Formula & Space group & System & experiment & Method & Result \\
\hline
NaTiS2 & R-3m & - & - & DFT-LDA & calculated VBM–CBM gap 0.00 eV \\
h-BN & - & uniaxially strained by +3% along [0001] & unstrained BN (P63/mmc): volume 9.04 Å³/atom (diffraction) & optB88-vdW & atomic volume 9.3 Å³ per atom \\